Calculations on Al2 As1 P1 (P-4m2) (sheared by +3% between the [001] and [110] axes) with DFT-PBE yield a static dielectric constant of 11.

Calculations on In3 N6 Sc2 Y1 (P4mm) (P4mm ordering, 0% unlike pairs) with hybrid DFT (HSE06) yield a calculated band gap of 1.6 eV.

With SevenNet-l3i5 (machine-learned potential), we obtain for Mg1 O3 Sn2 (P21/m) a formation energy of -1.6 eV/atom.

With DFT-PBEsol, we obtain for Si1 Ti1 (Cmmm) (biaxial ε∥ = -1%, (010) plane) (remark: without LO-TO splitting) a highest zone-center phonon of 376 cm-1.

With DFT (r2SCAN), we obtain for LaGdCuO4 (Cmcm) a magnetic moment of 1.0 μB/atom.

Calculations on Cl9 K3 Mo2 (P63/mmc) (biaxial ε∥ = +1.2%, (0001) plane) with DFT-PBE yield a strain normal to the (0001) plane of -0.454 %.

With DFT (r2SCAN), we obtain for Ge1 N8 Si5 (R-3m) a volume of 9 Å³/atom.

Calculations on As1 Ga1 (P63/mmc) with PBE+D3(BJ) yield a density of states at the Fermi level of 0.402 states/eV per atom, a mean Fermi velocity of 8.532 10⁵ m/s and an energy relative to the zinc blende structure of 285.5 meV/atom.

Calculations on Ge1 Mo2 Sn1 Te6 (R3) (biaxial ε∥ = -1%, (0001) plane) with rev-vdW-DF2 yield a volume of 29 Å³/atom.

With DFT-PBE, we obtain for Ge5 N8 Si1 (I-4) (under biaxial strain of +2% in the (001) plane, other dimensions fixed) an electron effective mass of 0.21 m_e.

With DFT (LDA), we obtain for C1 Ge3 Si3 Sn1 (Cm) (biaxial ε∥ = +0.5%, (100) plane) a calculated band gap of 0.0 eV.

With PET-OMat-S (machine-learned potential), we obtain for Cd3 Na2 Se4 (P-43m) a volume of 29 Å³/atom.

With DFT-PBEsol, we obtain for CuAu-ordered InGaSb2 (P-4m2) a volume of 32 Å³/atom.

With TASK, we obtain for Pb1 Se2 Zn1 (R3m) an electron effective mass of 0.50 m_e.

With DFT-PBEsol, we obtain for Hf1 O4 Ti1 (Pmmm) a calculated band gap of 1.9 eV. Experimentally, Hf1 O4 Ti1 (orthorhombic, Pbcn) has an optical gap of 3.42 eV (film, as deposited, indirect allowed transition, XPS Hf:Ti 0.48:0.52, optical absorption).

Calculations on B2 Ga1 N2 P1 (Amm2) (constrained to the AlB2N2P lattice) with mBJ yield a hole mass (harmonic mean over directions) of 0.796 m_e.

Calculations on TiNbCo4 (F-43m) with DFT-PBE yield a density of states within about 0.2 eV of the Fermi level of 1.504 states/eV per atom and a largest spin moment on one atom of 0.004 μB.

Calculations on WZ InP (0.5 GPa) with Vashishta (force field) (remark: without LO-TO splitting) yield a highest zone-center phonon of 361 cm-1. As measured, InP (zinc blende (B3), F-43m) at ambient pressure has a highest zone-centre phonon of 306.9 cm⁻¹ (confocal micro-Raman).

With DFT (r2SCAN), we obtain for Ag2 Au1 Mg3 Y3 (Amm2) a lattice constant a of 4.552 Å, a lattice constant b of 13.08 Å, a lattice constant c of 6.984 Å, a density of 6.007 g/cm³ and a mean distance to the nearest neighbour of 2.887 Å.

Calculations on Ag1 Al1 Te2 (I-42d) (under biaxial strain of +1.6% in the (001) plane, other dimensions fixed) with DFT-PBE yield a calculated smallest direct gap of 0.922 eV. In the lab, unstrained Ag1 Al1 Te2 (I-42d) shows a band gap of 2.27 eV (300 K, room-temperature measurement quoted from Tell et al.).

With RPBE, we obtain for hcp Cu a volume of 12 Å³/atom. Experimentally, Cu (Fm-3m) has a volume of 11.79 Å³/atom (293 K, diffraction).

With LAK, we obtain for Al1 Ni3 (Fm-3m) (6 GPa) a density of states within about 0.2 eV of the Fermi level of 0.696 states/eV per atom and a mean Fermi velocity of 3.085 10⁵ m/s.

Calculations on CuPt-type InAlP2 with GW (G0W0 from PBE) yield a calculated band gap of 2.1 eV. In the lab, Al0.5In0.5P (alloy, F-43m) shows a smallest direct gap of 2.61 eV (film, 6e+17 carriers per cm³, p-type cladding layer in laser structure, photoreflectance).

With RPBE, we obtain for an isolated sheet of Br1 In2 Sb1 (constrained to the In2SbCl lattice) an electron affinity of 3.2 eV.